Calculated properties

According to HSE06 hybrid DFT, Co1 Ge1 Mn2 (No. 216) (+1.5% [001] uniaxial strain) has a net magnetization of 2.25 μB/atom. As measured, unstrained Co1 Ge1 Mn2 (F-43m) has a saturation moment per atom of 0.7475 μB (polycrystal, 5 K, SQUID).
According to r2SCAN meta-GGA, Al2 As2 Cs2 S1 (No. 12) (in the Cs₂Al₂P₂S lattice) has a min. optical phonon freq. at Γ (imag. as negative) of 55.25 cm^-1, a ⟨ε_∞⟩ of 5.646 and a zero-frequency electronic refractive index (directional average) of 2.376.
According to r2SCAN meta-GGA, N3 Y4 (No. 139) has a formation enthalpy of -1.63 eV/atom.
According to DFT (PBEsol), Ag3 Co3 O4 (No. 166) (remark: not the ground state) has a net magnetization of 0.59 μB/atom.
At the MACE-MPA-0 (machine-learned potential) level, Cd1 Cs3 H5 (No. 140) shows a volume of 24.9 Å3/atom.
According to DD-RSH-CAM, Cu2 Lu2 S2 Se1 Te1 (No. 8) has a computed energy band gap of 1.93 eV.
According to DD-PBE0, TlCdFI2 (P21/m) has a computed E_g (direct) of 3.709 eV.
At the r2SCAN+rVV10 level, Rb2HfCl4Br2 (I4/mmm) shows a volume of 29.7 Å3/atom.
According to PET-OMat-S (machine-learned potential), Ag1 Ge1 In1 S3 Te1 (No. 1) has an arithmetic mean of the Voigt and Reuss shear moduli of 12.96 GPa, a Young's modulus (Voigt–Reuss–Hill average) of 33.69 GPa, a maximum phonon frequency at Γ (simulation cell) of 353.5 cm^-1, an E_mix (ref. AgInGeS₄ and AgInGeTe₄, both I4̄) of 12.08 meV per atom, a ν_H of 0.300 and a longitudinal sound speed in the polycrystalline material of 3.209 km s⁻¹.
According to DFT (PBEsol), Ru1 Y4 Zn3 (No. 123) (remark: without LO-TO splitting) has a highest Γ-point phonon frequency of 193 cm^-1.
At the HSE06 hybrid DFT level, MgYIr2Ga2 (P-3m1) shows a min. optical phonon freq. at Γ (imag. as negative) of 80.06 cm^-1.
According to DFT (PBEsol), K2 Sb1 Sc1 Te4 (No. 10) has a volume of 33.1 Å3/atom.
According to r2SCAN meta-GGA, In1 Ir1 O4 (No. 109) (in the IrAlO₄ lattice) has a ⟨d_NN⟩ of 1.860 Å and an average distance from the In site to its 6 nearest neighbors of 1.979 Å.
According to HSE06 hybrid DFT, K1 Li1 Na1 P1 (No. 160) has a computed energy band gap of 0.74 eV.
At the DFT (PBEsol) level, Cu1 Ge2 La2 Pd1 (No. 187) shows a basal-plane resistivity scaling figure of merit (ρ_0λ) of 16.94 10⁻¹⁶ Ω m², a ν_H of 0.320, a longitudinal sound speed in the polycrystalline material of 4.261 km s⁻¹, a polycrystalline shear wave velocity of 2.193 km s⁻¹ and a Θ_D (elastic) of 261.5 K.
At the PET-OMat-S (machine-learned potential) level, Au2 La1 Rh1 (No. 139) shows a bulk modulus B_0 of 114 GPa.
At the HSE06 hybrid DFT level, Bi1 La1 O3 (No. 148) shows a computed E_g (direct) of 4.088 eV.
At the DFT (PBEsol) level, trigonal BaSi2 (P-3m1) shows an electrical resistivity at 300 K of 26.9 uOhm cm.
According to r2SCAN+D3(BJ)-ATM, KHfF5 (Immm) has a min. optical phonon freq. at Γ (imag. as negative) of 22.40 cm^-1, a ⟨ε_∞⟩ of 1.857 and a zero-frequency electronic refractive index (directional average) of 1.363.
According to r2SCAN+D3(BJ), SnBr4 (I-42m) (remark: without LO-TO splitting) has a highest Γ-point phonon frequency of 270 cm^-1.
At the DFT-LDA level, LaNiSb (F-43m) (on the lattice of LuNiSb) shows a maximum local spin moment of 0.000 μB.
According to PET-OMat-S (machine-learned potential), C1 Pb1 Si6 (No. 156) has an arithmetic mean of the Voigt and Reuss shear moduli of 12.68 GPa, a Young's modulus (Voigt–Reuss–Hill average) of 35.13 GPa, a C11 of 87.72 GPa, a C12 of 32.45 GPa, a C13 of 29.55 GPa and a C33 of 99.97 GPa.
At the MACE-MPA-0 (machine-learned potential) level, Cd1 Pb4 S1 Te4 (No. 166) shows a min. optical phonon freq. at Γ (imag. as negative) of 24.05 cm^-1.
At the HSE06 hybrid DFT level, fcc Cu ((110) plane strained biaxially by +1%) shows a computed energy band gap of 0.00 eV. Experimentally, unstrained Cu (Fm-3m) has a band gap of 0 eV (a metal, no gap).